Computed values

Task: estimate the DFT (LDA) result for the (110) surface of beta1-NiZn [P4/mmm] (9.4 Å film).
Answer: work function 4.3 eV

Task: estimate the optB88-vdW result for the SrPd₂As₂ (100) surface [#139] (4.4 Å thick).
Answer: work function 4.2 eV

Q: What does DFT-PBE give for the Ag₂CuSn (100) surface [#31] (6.9 Å thick)?
A: The work function is 4.5 eV.

Q: What does DFT-r2SCAN give for the Hf₂ZrWC₄ (010) surface [#12] (8.0 Å thick)?
A: The work function is 3.4 eV.

Q: What does vdW-DF-cx give for a sheet of VPtSe2Te2 [Cm] (2 layers)?
A: The work function is 4.6 eV.

Q: What does DFT-PBE give for the HfTiSi₄ (010) surface [#38] (7.2 Å thick)?
A: The work function is 4.5 eV.

Task: estimate the DFT (LDA) result for the (11-20) surface of Ca2N [R-3m] (5.3 Å film).
Answer: work function 2.6 eV
Experiment gives Ca2N (R-3m) a work function of 3.5 eV (photoemission).

Task: estimate the DFT (LDA) result for a free-standing 2D crystal of NbSe₂ [#166] (N = 3 layers).
Answer: work function 5.3 eV
In experiments on NbSe2 (P63/mmc), the work function is 5.9 eV.

Q: What does DFT-PBE give for the ZrTaCN (112̄0) surface [#156] (4.7 Å thick)?
A: The work function is 3.7 eV.

Q: What does DFT-PBE give for the (100) surface of TaVN [P4/nmm] (7.7 Å film)?
A: The work function is 3.8 eV.

Task: estimate the DFT-PBEsol result for the Ge₂Sb₂Te₅ (010) surface [#8] (9.0 Å thick) (remark: doubtful).
Answer: work function 4.6 eV
Experimentally, Ge2Sb2Te5 (metastable rock salt, Fm-3m) has a work function of 5.1 eV (film, (111) face, laser photoemission).

Q: What does DFT-PBEsol give for the (11-20) surface of HfMoCN [P3m1] (5.9 Å film)?
A: The work function is 4.0 eV.

Q: What does DFT-PBE give for the Fe (001) surface [#225] (5.1 Å thick) (remark: doubtful)?
A: The work function is 4.9 eV.
As measured, Fe (Im-3m) has a work function of 4.67 eV ((001) face).

Task: estimate the DFT (LDA) result for the face-centered cubic Ru (001) surface (13.2 Å thick).
Answer: work function 5.0 eV
In experiments on Ru (P63/mmc), the work function is 5.52 eV ((001) face).

Task: estimate the DFT-PBEsol result for a copper-for-iron substitution in a sheet of FeBr₂ (x_Cu = 14.3%).
Answer: work function 5.3 eV

Task: estimate the DFT-PBEsol result for the (010) surface of VTiO4 [Cmmm] (9.8 Å film).
Answer: work function 5.2 eV